Calculated properties

Ga3P2As (100) surface (space group No. 119), 7.7 Å thick | DFT-PBE | electron affinity: 4.10 eV
Ga2Al3As4Sb (space group R3m), (11-20) surface, 6.1 Å film | PBE+D3 | electron affinity: 4.81 eV
ordered Mg0.5Zn0.5O (11-20) surface (space group No. 166), 4.5 Å thick | DFT-PBE | electron affinity: 3.71 eV
alpha-cristobalite germanium dioxide (100) surface (space group No. 92), 9.9 Å thick | DFT (r2SCAN) | electron affinity: 4.85 eV
Pb5S3Se2 (space group Immm), (010) surface, 12.2 Å film | TPSS | electron affinity: 3.13 eV
MgZnPI (11-20) surface (space group No. 156), 8.5 Å thick | DFT-PBE | electron affinity: 3.91 eV
Li2NbBiO6 (11-20) surface (space group No. 148), 10.4 Å thick | HSE06@PBE | electron affinity: 6.00 eV
CuInSSe (010) surface (space group No. 9), 4.0 Å thick | revPBE+D3(BJ) | electron affinity: 3.65 eV
monoclinic ZrO2 (space group P21/c), (010) surface, 5.2 Å film | DFT (LDA) | electron affinity: 1.95 eV [measured: ZrO2 (phase not stated): electron affinity = 2.07 eV]
GeSiO4 (space group P21), (001) surface, 7.0 Å film | DFT-PBEsol | electron affinity: 5.13 eV
germanium-I (001) surface, 14.4 Å thick hydrogen-passivated film | DFT (r2SCAN) | electron affinity: 3.87 eV
CuPt-ordered In0.5Ga0.5As (11-20) surface (space group No. 160), 6.3 Å thick | PBE+D3 | electron affinity: 4.54 eV
InGaSe2 (space group Pm), sheet, 2 layers | r2SCAN+D4 | electron affinity: 4.21 eV
SnSi3 (space group Fmm2), (010) surface, 9.6 Å film, hydrogen-capped | DFT-PBEsol | electron affinity: 3.83 eV
zinc-blende ZnS (space group F-43m), (110) surface, 13.3 Å film | RPBE | electron affinity: 3.46 eV [measured: electron affinity = 3.8 eV ((110) face, photoemission ionisation energy minus band gap)]
HgGeSe2 (100) surface (space group No. 31), 3.9 Å thick | hybrid DFT (HSE06) | electron affinity: 5.19 eV